{"compound": "ordered MgZnZr0.5Ti0.5Ir", "space_group": "#115", "method": "rev-vdW-DF2", "D(E) averaged from about 0.2 eV below to about 0.2 eV above E_F [states/eV per atom]": 0.721}
{"compound": "GaNi5Si", "space_group": "#123", "method": "GGA-PBEsol", "volume [Å^3/atom]": 11.5}
{"compound": "ordered MgS0.5Se0.25Te0.25", "space_group": "#156", "method": "GGA-PBEsol", "E_f [eV per atom]": -1.18}
{"compound": "CuRhCa3", "space_group": "#11", "method": "r²SCAN", "d_min(Cu–first shell) [angstrom]": 2.337, "maximum first-shell bond length around copper [angstrom]": 2.337}
{"compound": "ordered Cd0.5Hg0.5BeS2", "space_group": "#121", "method": "TPSS", "remark": "doubtful: it includes the strain energy of another functional's geometry", "E_f [eV per atom]": -0.64}
{"compound": "Fe2YSrO5", "space_group": "#123", "method": "PET-OMat-S (machine-learned potential)", "C44 [GPa]": 45.12, "Poisson's ratio (Voigt–Reuss–Hill average)": 0.297, "polycrystalline longitudinal sound velocity [km/s]": 6.056, "v_t (polycrystal) [km/s]": 3.257, "θ_D from the mean sound velocity [K]": 462.0}
{"compound": "AgMnS2", "space_group": "P63/mmc", "method": "r²SCAN", "remark": "doubtful: it relaxed to a cell whose proportions differ from the given one's by over 8%", "D(E) averaged from about 0.2 eV below to about 0.2 eV above E_F [states/eV per atom]": 0.417, "spin polarization near the Fermi level [%]": 100, "largest local magnetic moment (spin contribution) [Bohr magnetons]": 3.824}
{"compound": "PdCoPt6Fe8", "space_group": "#2", "system": "under an applied pressure of 10 GPa", "method": "HSE", "calculated band gap [eV]": 0.00}
{"compound": "ZrPt8", "space_group": "#139", "method": "BLYP", "volume [Å^3/atom]": 17.1}
{"compound": "gamma-Ni2SiO4", "system": "-1.5% [111] uniaxial strain", "lab value": "unstrained Ni2SiO4 (Pnma): ordered moment = 2.08 μB (for Ni, 2 K, neutron powder diffraction)", "method": "r²SCAN", "hole conductivity effective mass (directional harmonic mean) [mₑ]": 1.356, "largest local magnetic moment (spin contribution) [Bohr magnetons]": 1.663, "E_strain [meV atom⁻¹]": 1.874, "applied uniaxial stress (σ > 0 for tension) [GPa]": -4.067}
{"compound": "In2Al4PSb5", "space_group": "P3m1", "method": "GGA-PBEsol", "E_f [eV per atom]": -0.08}
{"compound": "SnRh2Cr", "space_group": "#225", "method": "r²SCAN", "D(E) averaged from about 0.2 eV below to about 0.2 eV above E_F [states/eV per atom]": 0.573, "mean magnitude of the group velocity on the Fermi surface [10⁵ m/s]": 2.570, "spin polarization near the Fermi level [%]": 80.49, "largest local magnetic moment (spin contribution) [Bohr magnetons]": 3.390}
{"compound": "Sr6CSCl6", "space_group": "#123", "method": "GGA-PBEsol", "E_f [eV per atom]": -1.86}
{"compound": "Sc2Ti2O7", "space_group": "Fd-3m", "method": "rigid-ion Morse (force field)", "volume [Å^3/atom]": 11.1}
{"compound": "CdO", "space_group": "#216", "method": "RPA@r2SCAN", "ΔE relative to the WZ phase [meV atom⁻¹]": 19.96}
{"compound": "AlPd2Cu", "space_group": "P4/mmm", "method": "MVS", "calculated band gap [eV]": 0.00}
{"compound": "BaCoZnAl", "space_group": "R3m", "system": "+3% biaxial strain in the (11-20) plane", "method": "GGA-PBEsol", "D(E) averaged from about 0.2 eV below to about 0.2 eV above E_F [states/eV per atom]": 0.801, "mean magnitude of the group velocity on the Fermi surface [10⁵ m/s]": 3.118, "E_strain [meV atom⁻¹]": 12.46, "average in-plane stress (σ_xx + σ_yy)/2 (tensile > 0) [GPa]": 2.884}
{"compound": "TiBaS3", "space_group": "#221", "method": "GGA-PBEsol", "Poisson's ratio (Voigt–Reuss–Hill average)": 0.284, "polycrystalline longitudinal sound velocity [km/s]": 5.618, "v_t (polycrystal) [km/s]": 3.083, "θ_D from the mean sound velocity [K]": 367.9}
{"compound": "PdFe2Cr", "space_group": "#225", "method": "GGA-PBEsol", "remark": "not the ground state; doubtful", "largest local magnetic moment (spin contribution) [Bohr magnetons]": 2.199}
{"compound": "Sr2HgGe", "space_group": "P4/mmm", "system": "P4/mmm order with 67% unlike pairs", "method": "PET-OMAD-S (machine-learned potential)", "E_f [eV per atom]": -0.55}
{"compound": "Ga2ZnIr2Co2Ni", "space_group": "#99", "method": "r²SCAN", "E_f [eV per atom]": -0.20}
{"compound": "Co2LaB2", "space_group": "#139", "system": "[001] axis strained by +3%, remaining dimensions unchanged", "method": "LAK", "D(E) averaged from about 0.2 eV below to about 0.2 eV above E_F [states/eV per atom]": 0.431}
{"compound": "ordered Cs0.5K0.5GaPb", "space_group": "#99", "method": "PET-MAD-S 1.6 (machine-learned potential)", "remark": "doubtful: it relaxed to a cell whose proportions differ from the given one's by over 8%", "lowest optical-branch frequency at the BZ center (negative for an imaginary mode) [cm^-1]": 13.29}
{"compound": "C4H10N2O4", "space_group": "#56", "system": "biaxially strained by -2% in the (010) plane", "method": "rVV10", "remark": "doubtful", "hole conductivity effective mass (directional harmonic mean) [mₑ]": 5.309}